[HSE06@PBE] GaAlO₃ in R32: theoretical band gap = 5.47 eV [expt.: GaAlO3 (alloy, R-3c): band gap = 6.45 eV (film, XPS energy-loss onset)]
[HSE06@PBE] CdSnO₂ in P4mm, lattice parameters set to SnZnO₂ values: theoretical band gap = 0.93 eV
[LDA+U] SnZnBr₆, two-dimensional crystal: theoretical band gap = 2.04 eV
[DFT (PBE)] BiSbS₃, two-dimensional crystal: theoretical band gap = 1.28 eV
[DFT-LDA] RbCsFCl in P4mm, +1% strain applied along the [110] axis: theoretical band gap = 4.47 eV
[PBE0] KScHf2O6 in I-42m: theoretical band gap = 5.67 eV
[WC] AgTi₃ in Pm-3m: theoretical band gap = 0.00 eV
[PBE+D3] BiSbSeTe₂ in Cm (remark: doubtful: the gap is so narrow that the bands may be crossed or inverted): theoretical band gap = 0.11 eV
[HSE06@PBE] Zn₃O₂S in Imm2, pressure: 3 GPa: theoretical band gap = 1.67 eV
[DFT (PBE)] Mo₂Zr₃N₅ in R-3m: theoretical band gap = 0.00 eV
[DFT (PBE)] GaAl3O6 in Cm, -1% uniaxial strain along [100]: theoretical band gap = 3.69 eV [expt.: GaAl3O6 (alloy, R-3c): band gap = 7.88 eV (film, XPS energy-loss onset)]
[HSE06@PBE] Sn₃HfO₆ in P4/mmm, pressure: 4 GPa: theoretical band gap = 2.81 eV